Relaxed structures from a DFT study of Au on C's site in Si2CN4 (Aea2)

They can include metastable forms and reference structures, such as a clean host or a free molecule. Learned potentials proposed many of the starting structures, and made any amorphous part.

A periodic cell (AuC23N96Si48, atomic moments summing to 0.8 μB), relaxed in r2SCAN:
168
Lattice="0 -13.9259 0 0 0 -14.5487 10.9346 -6.963 -7.2743" pbc="T T T"
Au 10.813 -20.783 -21.298
N 10.225 -16.722 -21.05
Si 7.648 -18.147 -19.384
Si 8.758 -9.859 -19.419
Si 10.344 -16.67 -19.337
N 8.38 -8.225 -19.225
C 8.174 -7.038 -19.17
N 7.967 -5.853 -19.065
N 10.636 -15.105 -18.798
N 7.514 -10.786 -18.656
N 10.273 -10.224 -18.674
N 8.851 -17.164 -18.641
Si 8.695 -16.782 -16.969
Si 7.681 -11.14 -16.98
Si 4.963 -9.776 -16.993
Si 10.423 -9.808 -17.003
Si 5.963 -4.144 -16.962
N 10.757 -8.166 -16.788
N 8.273 -15.167 -16.696
C 8.158 -13.968 -16.729
N 8.034 -12.767 -16.702
N 5.343 -8.154 -16.729
C 5.444 -6.952 -16.733
N 5.541 -5.753 -16.672
N 7.488 -17.757 -16.222
N 10.221 -17.128 -16.236
N 6.172 -10.747 -16.233
N 8.913 -10.179 -16.239
N 3.457 -10.137 -16.24
N 4.784 -3.12 -16.216
Si 10.379 -16.742 -14.568
Si 6.014 -11.092 -14.554
Si 0.471 -10.745 -14.59
Si 3.291 -9.751 -14.572
Si 8.755 -9.795 -14.566
Si 2.295 -4.177 -14.562
Si 7.643 -18.094 -14.547
Si 4.938 -16.712 -14.532
N 2.971 -5.721 -14.466
C 2.934 -6.925 -14.419
N 10.734 -15.108 -14.318
C 5.483 -13.906 -14.293
N 5.63 -12.71 -14.279
N 8.391 -8.166 -14.322
N 2.921 -8.126 -14.322
C 8.193 -6.978 -14.315
N 5.338 -15.1 -14.242
N 7.996 -5.791 -14.246
N 0.124 -1.679 -14.011
N 6.136 -17.713 -13.795
N 8.868 -17.119 -13.821
N 7.531 -10.746 -13.802
N 2.012 -10.641 -13.825
N 4.79 -10.124 -13.81
N 10.263 -10.144 -13.798
N 0.733 -4.174 -13.797
N 3.407 -3.108 -13.783
Si 8.695 -16.74 -12.155
Si 2.169 -11.06 -12.162
Si 7.687 -11.096 -12.123
Si 4.936 -9.772 -12.132
Si 10.416 -9.763 -12.125
Si 0.602 -4.245 -12.075
Si 5.986 -4.14 -12.118
Si 3.284 -2.764 -12.104
N 2.54 -12.694 -11.967
C 10.924 -20.86 -11.888
N 8.254 -15.122 -11.938
C 2.744 -13.88 -11.907
C 8.165 -13.921 -11.915
N 5.321 -8.152 -11.856
N 10.788 -8.133 -11.865
C 5.448 -6.952 -11.883
N 5.574 -5.755 -11.851
N 2.95 -15.063 -11.791
N 8.073 -12.718 -11.836
C 0.009 -6.981 -11.597
N 0.319 -5.82 -11.57
N 7.513 -17.732 -11.38
N 10.223 -17.052 -11.406
N 0.659 -10.712 -11.405
N 6.158 -10.742 -11.394
N 3.41 -10.124 -11.395
N 8.902 -10.123 -11.364
N 2.086 -3.753 -11.361
N 4.798 -3.145 -11.364
Si 7.67 -18.107 -9.703
Si 4.966 -16.734 -9.686
Si 10.315 -16.633 -9.746
Si 0.516 -11.106 -9.728
Si 5.986 -11.099 -9.723
Si 3.251 -9.766 -9.717
Si 8.764 -9.811 -9.672
Si 2.242 -4.121 -9.685
N 10.404 -14.963 -9.521
C 5.487 -13.922 -9.467
C 10.914 -13.873 -9.515
N 0.18 -12.744 -9.493
N 5.606 -12.722 -9.468
C 2.773 -6.937 -9.459
N 8 -5.823 -9.488
C 0.001 -0.011 -9.53
N 5.368 -15.119 -9.404
N 2.887 -8.138 -9.445
C 8.261 -6.997 -9.439
N 2.664 -5.736 -9.413
N 8.528 -8.172 -9.333
N 8.866 -17.122 -8.951
N 2.025 -10.726 -8.97
N 7.493 -10.738 -8.961
N 4.768 -10.135 -8.969
N 6.159 -17.739 -8.945
N 10.245 -10.323 -8.936
N 0.717 -3.774 -8.949
N 3.445 -3.138 -8.941
Si 8.659 -16.735 -7.276
Si 7.624 -11.158 -7.299
Si 2.183 -11.086 -7.291
Si 4.923 -9.787 -7.29
Si 6 -4.168 -7.268
Si 0.558 -4.136 -7.275
Si 3.293 -2.79 -7.267
N 10.432 -19.079 -7.232
Si 10.45 -10.14 -7.246
N 7.987 -15.193 -7.108
C 7.99 -13.989 -7.121
N 7.965 -12.787 -7.079
C 0 -6.956 -7.055
N 2.943 -15.09 -6.975
C 2.747 -13.901 -7.033
N 2.553 -12.712 -7.029
N 5.325 -8.174 -7.017
C 5.451 -6.975 -7.041
N 0.2 -5.767 -7.009
N 5.573 -5.778 -7.001
N 7.53 -17.801 -6.514
N 6.133 -10.765 -6.535
N 0.673 -10.725 -6.535
N 8.905 -10.309 -6.523
N 3.403 -10.117 -6.541
N 2.069 -3.758 -6.528
N 4.803 -3.172 -6.518
Si 0.514 -11.075 -4.858
Si 5.988 -11.113 -4.855
Si 3.262 -9.757 -4.864
Si 2.236 -4.108 -4.854
Si 4.959 -16.739 -4.845
N 5.388 -15.128 -4.578
C 5.483 -13.928 -4.607
N 0.126 -12.699 -4.579
N 5.577 -12.726 -4.574
N 2.895 -8.128 -4.586
C 2.772 -6.928 -4.626
N 2.653 -5.729 -4.607
N 6.135 -17.748 -4.094
N 2.038 -10.719 -4.116
N 4.783 -10.12 -4.12
N 0.712 -3.767 -4.109
N 3.43 -3.117 -4.095
Si 2.167 -11.012 -2.426
Si 0.616 -4.159 -2.444
Si 3.28 -2.719 -2.422
N 2.959 -14.998 -2.199
C 2.654 -13.831 -2.171
N 0.487 -5.818 -2.18
N 2.335 -12.666 -2.087
N 0.724 -10.412 -1.703
N 2.069 -3.68 -1.654

A periodic cell (AuC11N48Si24, charge +1), relaxed in HSE06 with forces of up to 0.17 eV/Å left:
84
Lattice="10.9346 0 0 5.4673 -6.963 -7.2743 5.4673 6.963 -7.2743" pbc="T T T"
C 16.4 0 -14.345
Au 10.935 -0.005 -14.051
N 19.278 -1.304 -12.052
C 19.122 -0.117 -11.956
C 13.682 0.118 -11.954
N 13.534 1.306 -12.048
N 13.807 -1.073 -11.841
N 18.987 1.072 -11.841
Si 13.167 -4.19 -9.71
Si 7.675 -4.1 -9.666
Si 10.461 -2.838 -9.749
Si 15.809 -2.733 -9.716
Si 16.994 2.743 -9.716
Si 11.408 2.834 -9.748
Si 14.191 4.103 -9.665
Si 8.704 4.193 -9.711
N 10.851 -1.2 -9.594
C 10.934 -0.002 -9.608
N 11.018 1.196 -9.595
N 15.905 -1.082 -9.402
C 16.402 0.006 -9.426
N 16.899 1.094 -9.389
N 11.66 -3.802 -8.955
N 8.959 -3.177 -8.964
N 12.911 3.173 -8.966
N 10.209 3.799 -8.956
N 17.148 -3.505 -8.948
N 14.378 -3.26 -8.926
N 7.488 3.275 -8.926
N 15.655 3.515 -8.946
Si 11.483 -4.18 -7.28
Si 6.082 -3.635 -7.273
Si 14.129 -2.855 -7.278
Si 8.892 -2.696 -7.313
Si 12.975 2.693 -7.314
Si 7.741 2.855 -7.282
Si 15.788 3.627 -7.269
Si 10.385 4.179 -7.28
N 8.674 -1.044 -7.185
N 13.178 1.038 -7.202
C 13.371 -0.136 -7.132
C 8.499 0.135 -7.142
N 8.367 1.32 -7.06
N 10.967 -5.765 -7.041
N 13.52 -1.318 -7.023
N 10.897 5.766 -7.048
N 5.76 -5.281 -6.901
N 5.185 5.268 -6.882
N 13.028 -3.947 -6.531
N 7.566 -3.43 -6.495
N 10.334 -3.149 -6.507
N 15.681 -2.924 -6.511
N 6.189 2.908 -6.511
N 11.537 3.152 -6.505
N 14.304 3.42 -6.494
N 8.841 3.944 -6.53
Si 7.69 -4.007 -4.872
Si 14.182 4.007 -4.873
Si 13.15 -4.257 -4.845
Si 4.878 -2.753 -4.802
Si 10.459 -2.809 -4.821
Si 6.06 2.746 -4.799
Si 11.409 2.814 -4.819
Si 8.718 4.258 -4.845
N 10.893 -1.198 -4.522
C 10.933 0.003 -4.549
N 10.972 1.204 -4.518
N 5.133 -1.147 -4.399
C 5.471 -0.001 -4.423
N 5.809 1.144 -4.378
N 11.633 -3.861 -4.109
N 6.155 -3.705 -4.135
N 3.395 -3.24 -4.091
N 8.919 -3.113 -4.076
N 12.951 3.117 -4.077
N 7.541 3.24 -4.09
N 4.782 3.702 -4.137
N 10.236 3.868 -4.109
N 2.896 -1.118 -2.244
C 8.278 -0.049 -2.154
C 2.657 0.053 -2.157
N 8.058 1.125 -2.242
N 8.52 -1.221 -2.006
N 2.395 1.221 -2.012

A periodic cell (AuC11N48Si24, charge +1), relaxed in HSE06:
84
Lattice="10.9346 0 0 5.4673 -6.963 -7.2743 5.4673 6.963 -7.2743" pbc="T T T"
C 16.4 0.001 -14.344
Au 10.941 -0.006 -14.056
N 19.291 -1.307 -12.066
N 13.519 1.307 -12.063
C 19.132 -0.12 -11.97
C 13.672 0.119 -11.968
N 13.802 -1.07 -11.852
N 18.993 1.069 -11.853
Si 10.466 -2.838 -9.752
Si 11.404 2.835 -9.752
Si 13.173 -4.193 -9.708
Si 7.673 -4.095 -9.661
Si 15.807 -2.728 -9.718
Si 16.996 2.738 -9.717
Si 14.193 4.099 -9.659
Si 8.698 4.197 -9.709
N 10.851 -1.199 -9.604
C 10.934 -0.001 -9.619
N 11.017 1.196 -9.606
N 15.895 -1.078 -9.409
C 16.402 0.005 -9.435
N 16.908 1.089 -9.398
N 11.666 -3.803 -8.957
N 8.967 -3.182 -8.964
N 12.903 3.179 -8.965
N 10.204 3.8 -8.957
N 17.151 -3.484 -8.944
N 14.382 -3.262 -8.924
N 7.484 3.276 -8.923
N 15.652 3.494 -8.941
Si 11.491 -4.181 -7.28
Si 6.087 -3.579 -7.266
Si 14.126 -2.843 -7.279
Si 8.904 -2.693 -7.315
Si 12.963 2.69 -7.316
Si 7.744 2.843 -7.283
Si 15.783 3.571 -7.262
Si 10.377 4.18 -7.281
N 8.707 -1.04 -7.199
C 13.333 -0.14 -7.15
C 8.537 0.139 -7.159
N 13.145 1.034 -7.216
N 8.41 1.324 -7.08
N 10.982 -5.766 -7.041
N 13.476 -1.322 -7.045
N 10.882 5.767 -7.048
N 5.756 -5.22 -6.892
N 5.186 5.207 -6.87
N 13.037 -3.947 -6.531
N 7.574 -3.409 -6.488
N 10.34 -3.153 -6.504
N 15.681 -2.868 -6.51
N 6.19 2.854 -6.51
N 11.53 3.156 -6.504
N 14.295 3.399 -6.487
N 8.832 3.945 -6.53
Si 7.689 -4.001 -4.869
Si 14.182 3.999 -4.871
Si 13.153 -4.259 -4.846
Si 10.462 -2.81 -4.819
Si 4.874 -2.739 -4.796
Si 6.063 2.733 -4.795
Si 11.406 2.815 -4.819
Si 8.714 4.259 -4.846
N 10.887 -1.198 -4.52
C 10.933 0.003 -4.548
N 10.978 1.203 -4.517
N 5.136 -1.146 -4.354
C 5.47 -0.001 -4.38
N 5.805 1.145 -4.333
N 11.635 -3.863 -4.108
N 6.149 -3.704 -4.141
N 3.392 -3.236 -4.091
N 8.924 -3.118 -4.07
N 12.945 3.122 -4.072
N 7.544 3.235 -4.091
N 4.787 3.701 -4.142
N 10.234 3.869 -4.109
N 2.883 -1.116 -2.236
C 8.291 -0.051 -2.15
C 2.645 0.055 -2.153
N 8.068 1.123 -2.235
N 8.536 -1.223 -2.007
N 2.383 1.224 -2.012

A periodic cell (AuC11N48Si24, net moment 1 μB), relaxed in HSE06:
84
Lattice="10.9346 0 0 5.4673 -6.963 -7.2743 5.4673 6.963 -7.2743" pbc="T T T"
C 16.401 0.028 -14.341
Au 10.698 -0.169 -13.968
N 13.541 1.289 -12.013
C 19.013 -0.101 -11.853
C 13.69 0.1 -11.942
N 19.091 -1.298 -11.833
N 13.827 -1.088 -11.837
N 18.913 1.102 -11.816
Si 11.419 2.817 -9.765
Si 13.205 -4.164 -9.705
Si 7.737 -4.059 -9.741
Si 10.486 -2.846 -9.743
Si 15.876 -2.711 -9.719
N 10.933 1.199 -9.668
Si 16.964 2.868 -9.684
Si 8.738 4.21 -9.729
N 10.896 -1.203 -9.595
C 10.918 -0.003 -9.643
Si 14.17 4.117 -9.646
N 16.034 -1.065 -9.404
C 16.367 0.084 -9.418
N 16.683 1.237 -9.368
N 17.196 -3.533 -8.984
N 8.989 -3.151 -8.954
N 12.938 3.084 -8.984
N 10.243 3.814 -8.969
N 11.699 -3.786 -8.94
N 14.419 -3.222 -8.941
N 7.515 3.294 -8.941
N 15.695 3.751 -8.902
Si 11.501 -4.149 -7.268
Si 6.136 -3.811 -7.318
Si 14.204 -2.886 -7.272
Si 8.879 -2.7 -7.306
N 12.856 0.881 -7.301
Si 12.938 2.565 -7.335
Si 7.742 2.88 -7.292
Si 10.407 4.19 -7.291
N 5.866 -5.497 -7.154
Si 15.738 3.714 -7.195
N 8.595 -1.056 -7.124
C 13.327 -0.207 -7.139
C 8.454 0.131 -7.135
N 8.339 1.32 -7.105
N 10.878 5.796 -7.063
N 10.984 -5.736 -7.023
N 13.759 -1.303 -6.936
N 13.04 -3.914 -6.52
N 7.598 -3.525 -6.505
N 10.346 -3.108 -6.505
N 15.744 -3.096 -6.529
N 6.208 3.001 -6.522
N 11.548 3.166 -6.527
N 14.279 3.163 -6.505
N 8.867 3.943 -6.538
N 15.533 5.112 -6.206
Si 14.308 4.119 -4.996
Si 7.718 -4.025 -4.863
Si 13.149 -4.227 -4.827
Si 4.919 -2.789 -4.844
Si 10.46 -2.753 -4.818
Si 6.099 2.749 -4.815
Si 11.486 2.875 -4.827
Si 8.757 4.251 -4.85
C 10.935 0.068 -4.551
N 5.16 -1.159 -4.532
N 10.842 -1.132 -4.535
C 5.538 -0.024 -4.537
N 5.925 1.106 -4.487
N 11.022 1.263 -4.508
N 11.647 -3.768 -4.086
N 6.186 -3.706 -4.136
N 3.434 -3.239 -4.103
N 8.936 -3.114 -4.062
N 7.587 3.231 -4.093
N 13.028 3.17 -4.134
N 4.81 3.627 -4.09
N 10.283 3.905 -4.115
N 2.925 -1.106 -2.277
C 8.202 -0.036 -2.158
C 2.722 0.077 -2.211
N 8.106 1.158 -2.21
N 2.508 1.254 -2.094
N 8.296 -1.231 -2.05

A periodic cell (AuC11N48Si24, charge -1, net moment 2 μB), relaxed in HSE06 with forces of up to 0.12 eV/Å left:
84
Lattice="10.9346 0 0 5.4673 -6.963 -7.2743 5.4673 6.963 -7.2743" pbc="T T T"
C 16.416 0.025 -14.349
Au 10.549 -0.187 -13.95
N 13.551 1.302 -11.999
C 13.7 0.114 -11.942
N 13.853 -1.073 -11.839
N 18.91 1.114 -11.773
C 19.031 -0.093 -11.74
N 19.134 -1.282 -11.642
Si 10.488 -2.835 -9.751
Si 11.428 2.826 -9.771
Si 13.209 -4.156 -9.707
Si 7.747 -4.04 -9.748
Si 15.898 -2.731 -9.709
C 10.921 0.008 -9.665
N 10.922 1.209 -9.719
Si 16.958 2.872 -9.675
Si 8.743 4.212 -9.725
N 10.915 -1.191 -9.587
Si 14.171 4.11 -9.647
N 16.068 -1.08 -9.391
C 16.386 0.073 -9.412
N 16.686 1.232 -9.371
N 17.202 -3.568 -8.975
N 8.994 -3.13 -8.95
N 12.945 3.069 -8.976
N 10.251 3.816 -8.966
N 11.705 -3.775 -8.938
N 14.428 -3.22 -8.938
N 7.52 3.292 -8.942
N 15.687 3.748 -8.897
N 12.742 0.819 -7.382
Si 11.508 -4.146 -7.267
Si 6.123 -3.904 -7.305
Si 14.221 -2.894 -7.263
Si 8.876 -2.688 -7.301
Si 12.966 2.505 -7.327
Si 7.732 2.909 -7.283
Si 10.431 4.182 -7.289
C 13.265 -0.24 -7.181
Si 15.686 3.717 -7.174
N 5.83 -5.531 -7.072
N 8.638 -1.031 -7.132
C 8.457 0.151 -7.131
N 8.306 1.336 -7.087
N 10.908 5.791 -7.065
N 10.983 -5.738 -7.04
N 13.747 -1.31 -6.943
N 13.045 -3.917 -6.514
N 7.595 -3.507 -6.517
N 10.352 -3.106 -6.508
N 15.761 -3.075 -6.532
N 14.329 2.943 -6.461
N 6.211 3.056 -6.523
N 11.576 3.159 -6.53
N 8.89 3.947 -6.535
N 15.282 5.096 -6.281
Si 14.323 4.149 -5.04
Si 7.722 -4.013 -4.884
Si 4.925 -2.771 -4.852
Si 13.159 -4.23 -4.817
Si 10.465 -2.758 -4.82
Si 6.096 2.78 -4.827
Si 11.501 2.881 -4.828
Si 8.767 4.261 -4.846
C 5.54 -0.003 -4.561
C 10.945 0.067 -4.56
N 5.141 -1.132 -4.537
N 10.855 -1.134 -4.542
N 5.95 1.12 -4.528
N 11.029 1.263 -4.523
N 11.651 -3.766 -4.08
N 6.203 -3.674 -4.135
N 3.441 -3.223 -4.102
N 8.942 -3.111 -4.066
N 7.591 3.245 -4.093
N 13.028 3.195 -4.138
N 4.811 3.636 -4.087
N 10.291 3.905 -4.113
N 2.938 -1.104 -2.263
C 8.182 -0.037 -2.189
C 2.754 0.085 -2.225
N 8.085 1.158 -2.225
N 8.265 -1.234 -2.11
N 2.57 1.268 -2.14

A periodic cell (AuC11N48Si24, charge -2, net moment 1 μB), relaxed in HSE06 with forces of up to 0.15 eV/Å left:
84
Lattice="10.9346 0 0 5.4673 -6.963 -7.2743 5.4673 6.963 -7.2743" pbc="T T T"
C 16.399 0.034 -14.322
Au 10.569 -0.207 -13.982
C 13.679 0.096 -11.925
N 13.558 1.288 -11.946
N 13.815 -1.095 -11.844
N 18.87 1.153 -11.749
C 19.128 -0.029 -11.616
N 19.354 -1.184 -11.423
Si 7.741 -4.004 -9.782
Si 13.179 -4.167 -9.704
Si 10.471 -2.815 -9.73
Si 15.896 -2.753 -9.692
N 10.891 1.208 -9.67
Si 11.427 2.815 -9.741
Si 16.95 2.884 -9.666
Si 8.749 4.241 -9.727
C 10.917 0.007 -9.604
Si 14.159 4.099 -9.636
N 10.942 -1.189 -9.501
N 16.083 -1.091 -9.402
C 16.396 0.066 -9.423
N 16.697 1.227 -9.39
N 17.183 -3.629 -8.982
N 12.95 3.047 -8.956
N 10.251 3.825 -8.96
N 11.68 -3.779 -8.929
N 14.411 -3.242 -8.943
N 8.972 -3.118 -8.936
N 7.516 3.322 -8.943
N 15.668 3.736 -8.893
N 12.707 0.774 -7.359
N 6.222 -5.743 -7.25
Si 6.135 -4.093 -7.308
Si 11.482 -4.128 -7.254
Si 14.235 -2.924 -7.262
Si 8.827 -2.694 -7.284
Si 12.996 2.466 -7.296
Si 7.696 2.935 -7.281
Si 10.433 4.182 -7.283
C 13.282 -0.264 -7.178
Si 15.597 3.727 -7.153
N 8.572 -1.036 -7.084
C 8.381 0.146 -7.113
N 8.213 1.331 -7.102
N 10.971 -5.728 -7.018
N 13.828 -1.31 -6.963
N 10.883 5.8 -7.033
N 13.015 -3.89 -6.502
N 7.571 -3.53 -6.486
N 15.753 -3.215 -6.536
N 10.32 -3.091 -6.495
N 6.191 3.153 -6.515
N 11.59 3.166 -6.534
N 8.896 3.921 -6.527
N 14.375 2.777 -6.415
N 15.009 5.104 -6.389
Si 14.336 4.231 -5.036
Si 7.708 -4.031 -4.863
Si 4.94 -2.808 -4.882
Si 13.145 -4.202 -4.802
Si 10.44 -2.732 -4.808
Si 6.059 2.803 -4.837
Si 11.506 2.926 -4.833
Si 8.746 4.243 -4.841
N 5.227 -1.162 -4.651
C 5.546 -0.007 -4.631
C 10.953 0.1 -4.554
N 5.885 1.138 -4.56
N 10.799 -1.095 -4.548
N 11.103 1.289 -4.51
N 13 3.355 -4.152
N 6.191 -3.702 -4.107
N 11.638 -3.718 -4.067
N 3.44 -3.19 -4.108
N 8.928 -3.12 -4.058
N 7.57 3.225 -4.092
N 4.813 3.684 -4.075
N 10.267 3.899 -4.105
N 2.7 1.304 -2.403
C 2.824 0.119 -2.323
N 2.976 -1.076 -2.233
C 8.143 -0.049 -2.188
N 8.045 1.148 -2.206
N 8.217 -1.246 -2.144

A periodic cell (AuC11N48Si24, charge -3), relaxed in HSE06 with forces of up to 0.25 eV/Å left:
84
Lattice="10.9346 0 0 5.4673 -6.963 -7.2743 5.4673 6.963 -7.2743" pbc="T T T"
C 16.386 -0.008 -14.343
Au 10.918 0.001 -13.567
N 13.925 -1.166 -11.764
C 13.716 0.021 -11.67
C 19.053 -0.025 -11.672
N 18.88 1.169 -11.742
N 19.188 -1.203 -11.519
N 13.551 1.193 -11.498
Si 7.734 -4.025 -9.767
Si 10.454 -2.811 -9.765
Si 11.384 2.811 -9.769
Si 14.102 4.023 -9.771
Si 13.141 -4.213 -9.729
Si 15.887 -2.848 -9.687
Si 16.882 2.844 -9.685
Si 8.696 4.213 -9.728
N 10.993 -1.201 -9.586
C 10.921 -0.001 -9.612
N 10.849 1.199 -9.587
N 16.151 -1.18 -9.409
C 16.382 -0.001 -9.433
N 16.613 1.179 -9.4
N 11.641 -3.807 -8.958
N 14.374 -3.281 -8.963
N 8.949 -3.075 -8.964
N 12.886 3.08 -8.965
N 7.461 3.281 -8.964
N 10.194 3.797 -8.959
N 17.149 -3.757 -8.944
N 15.621 3.759 -8.946
Si 11.452 -4.163 -7.282
Si 14.191 -2.947 -7.286
Si 8.864 -2.567 -7.313
N 8.995 -0.864 -7.314
N 12.871 0.861 -7.339
Si 12.977 2.564 -7.318
Si 7.641 2.937 -7.288
Si 10.385 4.147 -7.283
Si 6.219 -3.937 -7.206
C 13.319 -0.237 -7.19
C 8.52 0.226 -7.187
Si 15.62 3.94 -7.207
N 10.96 -5.773 -7.047
N 13.729 -1.348 -7.008
N 8.077 1.327 -7.025
N 10.878 5.756 -7.046
N 15.698 -3.185 -6.554
N 6.137 3.182 -6.553
N 12.985 -3.927 -6.526
N 7.527 -3.079 -6.466
N 10.304 -3.138 -6.531
N 11.533 3.12 -6.533
N 14.309 3.083 -6.468
N 8.854 3.905 -6.527
N 6.622 -5.307 -6.343
N 15.218 5.309 -6.343
Si 7.483 -4.317 -5.091
Si 14.351 4.315 -5.095
Si 4.889 -2.812 -4.883
Si 6.011 2.82 -4.88
Si 13.096 -4.192 -4.822
Si 10.321 -2.846 -4.828
Si 11.517 2.831 -4.828
Si 8.746 4.186 -4.826
N 5.137 -1.149 -4.656
C 5.45 0.006 -4.668
N 10.674 -1.186 -4.551
C 10.92 -0.008 -4.577
N 5.763 1.161 -4.627
N 11.166 1.169 -4.552
N 11.585 -3.772 -4.089
N 6.116 -3.699 -4.108
N 8.836 -3.3 -4.145
N 3.367 -3.167 -4.12
N 7.533 3.175 -4.118
N 13.002 3.285 -4.144
N 4.784 3.708 -4.107
N 10.252 3.758 -4.088
N 8.199 -1.287 -2.287
C 8.111 -0.095 -2.27
C 2.794 0.096 -2.258
N 2.699 1.287 -2.269
N 2.908 -1.106 -2.214
N 8.004 1.107 -2.221

A periodic cell (AuC11N48Si24, charge +1), relaxed in DD-RSH-CAM with forces of up to 0.11 eV/Å left:
84
Lattice="10.9346 0 0 5.4673 -6.963 -7.2743 5.4673 6.963 -7.2743" pbc="T T T"
C 16.401 0 -14.352
Au 10.938 -0.003 -14.062
N 19.316 -1.257 -12.029
C 19.131 -0.079 -11.971
C 13.673 0.079 -11.969
N 13.49 1.258 -12.029
N 13.832 -1.102 -11.895
N 18.968 1.102 -11.897
Si 13.169 -4.181 -9.688
Si 7.681 -4.106 -9.668
Si 10.455 -2.831 -9.728
Si 15.825 -2.755 -9.712
Si 11.414 2.831 -9.728
Si 16.979 2.758 -9.711
Si 14.187 4.107 -9.667
Si 8.701 4.182 -9.688
N 10.803 -1.185 -9.572
C 10.934 0 -9.585
N 11.065 1.186 -9.573
N 15.974 -1.106 -9.457
C 16.403 0.002 -9.48
N 16.831 1.11 -9.449
N 11.669 -3.775 -8.936
N 17.155 -3.529 -8.934
N 14.389 -3.253 -8.912
N 8.964 -3.204 -8.944
N 12.906 3.204 -8.945
N 7.479 3.258 -8.912
N 15.648 3.533 -8.933
N 10.2 3.775 -8.936
Si 11.497 -4.171 -7.269
Si 6.08 -3.652 -7.263
Si 14.148 -2.819 -7.27
Si 8.875 -2.731 -7.295
Si 12.993 2.731 -7.296
Si 7.722 2.819 -7.272
Si 15.79 3.648 -7.262
Si 10.372 4.171 -7.269
N 8.648 -1.084 -7.165
N 13.212 1.082 -7.176
N 11.079 -5.781 -7.053
N 13.618 -1.252 -7.074
C 13.43 -0.083 -7.143
C 8.441 0.083 -7.146
N 8.262 1.254 -7.091
N 10.788 5.782 -7.057
N 5.719 -5.282 -6.905
N 5.219 5.276 -6.898
N 13.019 -3.862 -6.512
N 7.559 -3.479 -6.48
N 10.313 -3.188 -6.495
N 15.689 -2.946 -6.489
N 6.181 2.937 -6.489
N 11.556 3.189 -6.494
N 14.31 3.474 -6.479
N 8.85 3.862 -6.511
Si 7.683 -4.048 -4.855
Si 14.187 4.048 -4.856
Si 13.153 -4.216 -4.84
Si 4.891 -2.754 -4.783
Si 10.444 -2.815 -4.821
Si 6.045 2.752 -4.781
Si 11.425 2.817 -4.821
Si 8.716 4.217 -4.84
N 10.813 -1.186 -4.574
C 10.934 0.001 -4.597
N 11.055 1.188 -4.571
N 5.171 -1.149 -4.415
C 5.468 0 -4.439
N 5.765 1.149 -4.401
N 11.647 -3.812 -4.09
N 6.159 -3.712 -4.113
N 3.408 -3.233 -4.068
N 8.922 -3.166 -4.066
N 7.527 3.233 -4.068
N 12.947 3.167 -4.066
N 4.777 3.713 -4.114
N 10.222 3.814 -4.09
N 2.892 -1.131 -2.221
C 2.662 0.037 -2.182
C 8.273 -0.036 -2.181
N 8.047 1.133 -2.221
N 8.52 -1.204 -2.086
N 2.408 1.204 -2.087

A periodic cell (AuC11N48Si24, net moment 1 μB), relaxed in DD-RSH-CAM:
84
Lattice="10.9346 0 0 5.4673 -6.963 -7.2743 5.4673 6.963 -7.2743" pbc="T T T"
C 16.403 0.017 -14.355
Au 10.711 -0.156 -13.952
C 13.681 0.082 -11.97
N 13.496 1.26 -12.028
N 19.124 -1.256 -11.861
N 13.853 -1.095 -11.888
C 19.031 -0.069 -11.878
N 18.916 1.126 -11.842
Si 11.418 2.819 -9.751
Si 13.203 -4.162 -9.689
Si 7.732 -4.058 -9.738
Si 10.479 -2.845 -9.727
Si 15.873 -2.718 -9.72
Si 16.963 2.857 -9.682
Si 8.728 4.209 -9.708
N 10.843 -1.192 -9.586
C 10.918 -0.002 -9.628
N 10.988 1.19 -9.649
Si 14.179 4.115 -9.639
N 16.033 -1.066 -9.459
C 16.373 0.073 -9.467
N 16.7 1.215 -9.423
N 17.201 -3.512 -8.97
N 12.924 3.127 -8.965
N 10.226 3.792 -8.953
N 11.707 -3.762 -8.922
N 8.993 -3.187 -8.934
N 14.428 -3.233 -8.925
N 7.503 3.291 -8.923
N 15.684 3.706 -8.883
Si 11.512 -4.153 -7.259
Si 6.134 -3.756 -7.306
Si 14.203 -2.863 -7.267
Si 8.882 -2.721 -7.293
N 12.905 0.916 -7.301
Si 12.941 2.595 -7.323
Si 7.727 2.85 -7.282
Si 10.389 4.177 -7.281
C 13.355 -0.174 -7.168
C 8.434 0.098 -7.154
Si 15.737 3.695 -7.179
N 5.862 -5.451 -7.147
N 8.614 -1.076 -7.137
N 8.276 1.273 -7.138
N 10.797 5.798 -7.074
N 11.07 -5.762 -7.045
N 13.775 -1.272 -7.002
N 13.032 -3.862 -6.502
N 7.591 -3.517 -6.484
N 10.332 -3.153 -6.487
N 15.734 -3.079 -6.51
N 6.205 2.991 -6.5
N 11.551 3.184 -6.515
N 14.271 3.186 -6.49
N 8.87 3.879 -6.517
N 15.556 5.092 -6.201
Si 14.317 4.144 -4.992
Si 13.154 -4.202 -4.819
Si 7.711 -4.043 -4.85
Si 4.922 -2.782 -4.824
Si 10.45 -2.765 -4.812
Si 6.084 2.752 -4.795
Si 11.495 2.874 -4.822
Si 8.749 4.226 -4.843
N 10.784 -1.128 -4.578
C 10.941 0.058 -4.589
N 11.091 1.239 -4.551
N 5.193 -1.158 -4.53
C 5.536 -0.02 -4.529
N 5.888 1.113 -4.475
N 6.185 -3.707 -4.121
N 11.659 -3.738 -4.07
N 3.438 -3.225 -4.082
N 7.569 3.232 -4.072
N 13.019 3.219 -4.118
N 4.804 3.636 -4.071
N 10.264 3.859 -4.102
N 8.94 -3.156 -4.045
N 2.932 -1.102 -2.26
C 8.221 -0.029 -2.175
C 2.709 0.071 -2.224
N 8.079 1.154 -2.206
N 8.366 -1.213 -2.093
N 2.474 1.24 -2.14
